{"compound": "Sr3CaS3O", "space_group": "P4/mmm", "method": "rSCAN", "formation enthalpy [eV atom⁻¹]": -2.4}
{"compound": "C49 HfSi2", "space_group": "Cmcm", "method": "r²SCAN+SOC", "average volume per atom [Å^3/atom]": 16, "experiment": "volume 16.23 Å³/atom (diffraction)"}